Benchmark for Cs5Ga3Se7 (C2/m)

Volume
- calculated, r²SCAN+rVV10: 35.33 Å³/atom
- expt.: 35.97 Å³/atom (diffraction)